Simulation summary

We ran DFT (r2SCAN) on ZrIBr in P31m and found that its magnetic moment per atom is 0.00 μB/atom.

When CmTeI in #59 is calculated with r²SCAN+rVV10, the ρ is 6.99 g/cm³, the decomposition energy (negative if stable) is 24 meV per atom and the E_coh is 4.22 eV per atom.

We ran DFT (r2SCAN) on ScVWO₇ in #198 and found that its E_f is -2.77 eV per atom.

We ran DFT (r2SCAN) on the (10-17) surface of CoNi6Ga in R-3m and found that its surface energy σ is 2.16 J/m².

We ran DFT (r2SCAN) on Nb₄Tc₂O₁₅ in #15 and found that its cell volume per atom is 11.7 Å³/atom.

We ran the learned potential PET-OMATPES, at its own relaxed structure and not DFT's on Gd₂MgO₄ in #62 and found that its volume after relaxation with a machine learning potential is 12.51 Å³/atom, its formation energy ΔEf with structures relaxed and evaluated by a machine-learned interatomic potential is -3.372 eV per atom and its energy relative to competing phases from a machine-learning potential at its own optimized geometries is 146 meV per atom.

We ran hybrid DFT (HSE06) on silver metaantimonate (AgSbO₃) in #227 and found that its calculated VBM–CBM gap is 2.11 eV. In the lab, it shows a band gap of 2.3 eV (powder, spectroscopic ellipsometry).

We ran DFT (r2SCAN) on a (101) slab of Mn₂Fe₅GaN₈ in #8 and found that its surface energy σ is 1.32 J/m².

When Cu2O in Pn-3m is calculated with r²SCAN+U+rVV10, the E_f is -0.56 eV per atom. Experiment gives it a formation enthalpy of -0.5825 eV/atom (cubic).

When Mn₃AlB in #221 is calculated with DFT (r2SCAN), the magnetic moment per atom is 1.87 μB/atom.

We ran r²SCAN+U on BaSrTiF6 in P21 and found that its E_f is -3.90 eV per atom.

We ran r²SCAN+rVV10 on RuSbTe₄ in #11 and found that its ρ is 7.20 g/cm³, its decomposition energy (negative if stable) is 67 meV per atom, its E_coh is 3.44 eV per atom and its total DOS at the Fermi energy is 0.30 per eV per atom.

When B₅C₂ in #41 is calculated with DFT (r2SCAN), the B0 is 265 GPa.

We ran DFT (r2SCAN) on the (11-20) surface of La2Ni17 in R-3m and found that its surface energy σ is 1.93 J/m².

We ran DFT (r2SCAN) on NdZr₃Ta₂ in #129 and found that its ρ is 9.29 g/cm³, its decomposition energy (negative if stable) is 71 meV per atom and its total DOS at the Fermi energy is 1.41 per eV per atom.

We ran HSE06 fit to orders on T-lanthanum copper oxide in #139 (transition: Néel) and found that its mean-field T_N from exchange constants fitted to magnetic orderings in HSE06 is 632 K, its Curie-Weiss temperature from HSE06 energy mapping is -781 K, its width of the magnon spectrum from mapping HSE06 energies of magnetic orders onto a spin model is 329 meV and its spin-wave velocity (HSE06, total-energy mapping) is 122.4 km s⁻¹.

When Na₂HgGe in #63 is calculated with r²SCAN+rVV10, the shear modulus G is 15 GPa and the elastic modulus is 39 GPa.

When LaVS₄ in #14 is calculated with r²SCAN+rVV10, the cell volume per atom is 23.6 Å³/atom.

We ran DFT (r2SCAN) on a (331) slab of NaCl-type silver monoiodide (remark: perhaps lowered by a distortion) and found that its surface energy σ is 0.10 J/m².

We ran r²SCAN+U on CuFe2O4 in Imma and found that its B0 is 177 GPa.

When Sr3Tc2O7 in I4/mmm is calculated with hybrid DFT (HSE06), the largest site-resolved magnetic moment is 1.58 Bohr magnetons and the magnetic polarization J is 0.00 T.

We ran r²SCAN+DMFT at 600 K with a fixed double counting on Mn₂C in #58 and found that its share of the density of states projected onto magnetic ions at the poorer gap edge in dynamical mean-field theory (0 if there is no gap or a wide band sets it) is 0.00 %.

When ZnHfN in #143 is calculated with DFT (r2SCAN), the E_f is -1.20 eV per atom.

We ran r²SCAN+rVV10 on In₄As₂Se₃ in #1 and found that its ρ is 5.48 g/cm³, its decomposition energy (negative if stable) is 4 meV per atom and its E_coh is 3.29 eV per atom.

We ran r²SCAN+U on NiMoO4 in I41md and found that its ρ is 5.62 g/cm³.

When MgSi2P2S2 in Fdd2 is calculated with hybrid DFT (HSE06), the calculated VBM–CBM gap is 2.54 eV.

We ran r²SCAN+U on the (010) surface of Mn3PdF8 in Cmmm and found that its surface energy σ is 0.59 J/m².

We ran DFT (r2SCAN) on ZrVGe₂ in #55 and found that its cell volume per atom is 16.7 Å³/atom.

We ran DFT (r2SCAN) on Fe₆CoRh₅ in #71 and found that its cell volume per atom is 13.1 Å³/atom.

When Au6AlP3 in P-3m1 is calculated with r²SCAN+rVV10, the ρ is 12.61 g/cm³, the decomposition energy (negative if stable) is 238 meV per atom, the E_coh is 3.68 eV per atom and the total DOS at the Fermi energy is 0.33 per eV per atom.

We ran r²SCAN+rVV10 on Y₂BiO₅ in #14 and found that its ρ is 6.75 g/cm³, its decomposition energy (negative if stable) is 31 meV per atom and its E_coh is 6.09 eV per atom.

When platinum(II) sulfate (PtSO₄) in #229 (start: HSE06) is calculated with derived from G0W0@HSE06, the G0W0 correction to the HSE06 band gap is 1.97 eV.